Computed values

r²SCAN predicts that ZrTiSn (P4/nmm, No. 129) has a ρ(300 K) of 45.7 μΩ-cm.
r²SCAN gives RuAgZn2 (Fm-3m, No. 225) a ρ(300 K) of 5.3 μΩ-cm.
r²SCAN predicts that CaScS2 (P63/mmc, No. 194) (on the lattice of CaYS2) has a ρ(300 K) of 46.0 μΩ-cm.
r²SCAN predicts that Ta5V2 (R-3m, No. 166) has a ρ(300 K) of 31.6 μΩ-cm.
PBEsol gives ZrAl7 (Fm-3m, No. 225) a ρ(300 K) of 17.6 μΩ-cm.
PBEsol predicts that BaCu2Al3 (P6/mmm, No. 191) has a ρ(300 K) of 18.5 μΩ-cm.
PBEsol predicts that Sc4N2SbTe (P-6m2, No. 187) has a ρ(300 K) of 43.1 μΩ-cm.
PBEsol predicts that Ru4Al3Sn (Pmmm) (on the lattice of Ru4Al3Ge) has a ρ(300 K) of 8.8 μΩ-cm.
PBEsol gives CaNiZn4 (P-6m2, No. 187) a ρ(300 K) of 16.1 μΩ-cm.
r²SCAN predicts that Ru7Al (Fmm2, No. 42) has a ρ(300 K) of 35.5 μΩ-cm.
PBEsol gives YAuAl2 (Cmcm) a ρ(300 K) of 21.1 μΩ-cm.
r²SCAN gives TaRhNi (P63/mmc, No. 194) a ρ(300 K) of 24.5 μΩ-cm.
r²SCAN predicts that Ti2Si (Immm, No. 71) (on the lattice of Ti2Ga) has a ρ(300 K) of 34.4 μΩ-cm.
r²SCAN gives BaAu2InSn (I-4m2, No. 119) a ρ(300 K) of 24.3 μΩ-cm.
PBEsol gives Zr3Au2In (P4/mmm) a ρ(300 K) of 28.0 μΩ-cm.
PBEsol gives nickel monoaluminide (P213, No. 198) a ρ(300 K) of 20.5 μΩ-cm. In experiments on NiAl (Pm-3m), the resistivity is 9.8 μΩ cm (295 K).
PBEsol gives BaMg2Zn2 (C2/m, No. 12) a ρ(300 K) of 36.7 μΩ-cm.
r²SCAN predicts that ScNiZn4 (P-6m2, No. 187) (on the lattice of YNiZn4) has a ρ(300 K) of 49.3 μΩ-cm.
PBEsol predicts that Y4GaPS2 (P2/m, No. 10) has a ρ(300 K) of 32.2 μΩ-cm.
PBEsol gives Ta2Mo3 (I4/mmm, No. 139) a ρ(300 K) of 5.2 μΩ-cm. In the lab, Mo0.6Ta0.4 (alloy, Im-3m) shows a resistivity of 21.2 μΩ cm (273 K, dc four-probe).
r²SCAN gives PtPd2 (P-3m1, No. 164) a ρ(300 K) of 10.4 μΩ-cm.
PBEsol predicts that Al3Si (Pm-3m, No. 221) (on the lattice of Al3Ge) has a ρ(300 K) of 8.3 μΩ-cm.
r²SCAN gives WIr2 (Cmcm, No. 63) a ρ(300 K) of 21.6 μΩ-cm.
PBEsol predicts that CaYCuZn (F-43m, No. 216) has a ρ(300 K) of 23.0 μΩ-cm.